Calculated properties

With HSEsol, we obtain for Al3 As1 Sb2 [Imm2] (on the lattice of Ga3AsSb2) a calculated direct band gap of 1.742 eV.

With BLYP, we obtain for ordered Ga0.5Al0.5P [P3m1] (-0.8% uniaxial strain along [0001]) a me* of 0.13 m0.

Calculations on TeSe5 [C2] with PET-OMAD-S+D3(BJ) (machine-learned potential) (remark: doubtful: it relaxed to a cell whose proportions differ from the given one's by over 8%) yield a minimum optical phonon frequency ω_min at the Γ point (imaginary modes negative) of 46.57 cm^-1.

With r2SCAN meta-GGA, we obtain for Al2 Mg1 [Fd-3m] a calculated band gap of 0.00 eV.

With DFT (PBE), we obtain for tetragonal BaTiO3 [P4mm] (-1% biaxial strain in the (001) plane) an energy difference ΔE with respect to the unstrained lattice of 1.885 meV/atom and a ⟨σ∥⟩ (tension positive) of -2.185 GPa.

Calculations on Ge2 O8 Si1 Sn1 [Pmm2] with DFT-LDA (remark: doubtful: it includes the strain energy of another functional's geometry) yield an E_f of -2.28 eV per atom.

With r2SCAN meta-GGA, we obtain for Co7 Sn4 [P-6m2] a DOS near EF (about ±0.4 eV) of 0.927 states/eV per atom, a near-EF spin polarization of -63.16 % and a maximum site-projected spin moment of 1.732 Bohr magnetons.

Calculations on ZrPtSi [F-43m] (-1% biaxial strain in the (001) plane) with DFT-LDA yield an energy difference ΔE with respect to the unstrained lattice of 2.763 meV/atom and a ⟨σ∥⟩ (tension positive) of -2.355 GPa.

With DFT (PBEsol), we obtain for monoclinic WO3 [P21/c] (-1.6% biaxial strain in the (001) plane) a volume per atom of 13.4 Å^3/atom. As measured, unstrained WO3 (P21/c) has a volume of 13.24 Å³/atom (diffraction).

Calculations on MnFe3Ni4 [P2/m] (+1.5% biaxial strain in the (001) plane, other dimensions held) with DFT (PBEsol) yield a net spin moment of 1.55 μB/atom.

Calculations on Sn1 Ti2 [P63/mmc] (+0.5% biaxial strain in the (0001) plane) with PET-OMat-S (machine-learned potential) yield an energy difference ΔE with respect to the unstrained lattice of 0.834 meV/atom and a ⟨σ∥⟩ (tension positive) of 1.430 GPa.

With LAK, we obtain for Co3 Cu3 Pt2 [P4mm] a net spin moment of 0.82 μB/atom.

With DFT (PBE), we obtain for a sheet of In3Ga5Se8 (-2% biaxial strain in its plane) a directional harmonic mean hole mass ⟨1/mh*⟩⁻¹ of 7.468 m0, an energy difference ΔE with respect to the unstrained lattice of 6.543 meV/atom and a mean in-plane stress (σxx + σyy)/2 (negative in compression) of -1.644 N/m.

With DFT (PBEsol), we obtain for Al2 Co1 Mn1 Pt4 [R-3m] (at 10 GPa) a volume per atom of 13.4 Å^3/atom.

With DFT (PBEsol), we obtain for ordered Sc0.5In0.5N [P4/mmm] (+0.75% uniaxial strain along [001]) a directional harmonic mean hole mass ⟨1/mh*⟩⁻¹ of 0.503 m0, an energy difference ΔE with respect to the unstrained lattice of 0.444 meV/atom and a stress along the uniaxial loading direction (positive for tension) of 1.725 GPa.

Calculations on Mo3 Se3 Te5 W1 [Pm] with r²SCAN+D3(BJ) yield a DOS near EF (about ±0.4 eV) of 0.253 states/eV per atom.